Calculated properties

Q: What does r²SCAN give for chalcopyrite magnesium silicon nitride (remark: without LO-TO splitting)?
A: The ω_max(Γ) is 888 cm⁻¹.
As measured, MgSiN2 (wurtzite-derived orthorhombic, Pna21) has a highest zone-centre phonon of 1026 cm⁻¹ (powder, Raman).

Q: What does r²SCAN give for Ga4InMg2 in I4/mmm?
A: The cell volume per atom is 19.8 Å³/atom.

Task: estimate the Boltzmann equation in r²SCAN result for ordered Ge0.25Si0.75C in Pmn21 (temperature: 300).
Answer: average lattice thermal conductivity at 300 K from the Boltzmann transport equation with r2SCAN 199.24 W/m-K, minimum over directions of the r2SCAN lattice thermal conductivity (LTC) at 300 K 188.4 W/m-K, anisotropy factor κ_lat(max)/κ_lat(min) at T = 300 K from the BTE with the r2SCAN meta-GGA 1.10, r2SCAN Boltzmann-equation mean phonon linewidth relative to frequency at 300 K 0.17 % and proportion of κ_L due to wave-like phonon tunnelling at 300 K (Boltzmann equation, r2SCAN) 0.07 %

Q: What does r²SCAN+rVV10 give for the (1 0 2) surface plane of InSbS3 in P21/m?
A: The surface energy σ is 0.21 J/m².

Q: What does HSE give for HgRbCsGe in Ama2?
A: The calculated min. direct gap is 0.79 eV.

Q: What does r²SCAN give for Ga2PtIrNbHfLi2 in R3m?
A: The shear modulus G is 81 GPa and the Young's modulus (Y) is 209 GPa.

Task: estimate the r²SCAN+rVV10 result for PdTl2As4Se8 in C2/c.
Answer: density 5.91 g cm⁻³, decomposition energy ΔE_d (compound minus competing phases) 45 meV atom⁻¹ and cohesive energy 3.08 eV/atom

Q: What does r²SCANh give for Mg2Ga2C5N10 in P-1?
A: The calculated min. direct gap is 3.70 eV and the density is 3.05 g cm⁻³.

Q: What does HSE06+D3 give for XeF2 (xenon difluoride) in P63/mmc?
A: The highest Γ-point phonon frequency without LO–TO splitting (HSE06) is 544 cm⁻¹, the HSE06 IR intensity ratio I_max/ΣI is 90 %, the HSE06 I_IR of the most intense line is 599 km/mol per formula unit, the total IR intensity per unit volume (HSE06) is 8.44 km/mol per Å³ and the position of the strongest IR peak (HSE06) is 486 cm⁻¹.

Task: estimate the r²SCAN result for Pt8Pd2As3Se5 in P1.
Answer: magnetic moment per atom 0.00 μ_B/atom

Q: What does Boltzmann equation in PET-MAD, on a structure that the potential relaxed and DFT didn't give for K4In4Ge12Si7 in P-43n (temperature: 300)?
A: The mean phonon thermal conductivity κ_ph at 300 K from the Peierls-Boltzmann equation with a learned interatomic potential is 1.65 W/m-K, the MLIP-BTE lattice thermal conductivity κ_L in the best-conducting direction at 300 K is 1.65 W/m-K, the Boltzmann-transport lattice thermal conductivity κ_l along the poorest-conducting direction at 300 K from a machine-learned force field is 1.65 W/m-K, the lattice thermal conductivity anisotropy ratio κ_max/κ_min at 300 K (BTE, machine-learned potential) is 1.00, the mean lattice contribution to the thermal conductivity at 300 K with all elements monoisotopic (Boltzmann equation, machine-learnt potential) is 1.67 W/m-K and the mode-averaged relative phonon linewidth ⟨Γ/ω⟩ (MLFF + BTE, 300 K) is 3.56 %.

Task: estimate the rev-vdW-DF2 result for Pd4Na8TeS7 in P1.
Answer: ΔE_f -0.85 eV/atom

Task: estimate the r²SCAN result for Ti3MgN4 in Pm-3m.
Answer: current spin polarisation (positive for majority spin) 0.00 %, lowest Drude plasma frequency in any crystal direction 5.58 eV, plasma frequency maximized over polarization directions 5.58 eV, resistivity × mean free path (ρλ) 11.0 10⁻¹⁶ Ω m², ρ × λ (best axis) 11.0 10⁻¹⁶ Ω m² and (ρλ)_max (worst axis) 11.0 10⁻¹⁶ Ω m²

Task: estimate the r²SCAN result for V6Cd3HgAg2Sr4O24 in C2/c.
Answer: shear modulus G 31 GPa and Young's modulus (Y) 85 GPa

Q: What does phonons alone in PBEsol, at 300 K give for BeZr4B7 in P-6m2?
A: The electron mean free path λ (300 K) is 18.4 nm.

Q: What does r²SCAN+rVV10 give for Ga7AsN8 in Cmc21?
A: The calculated min. direct gap is 2.14 eV.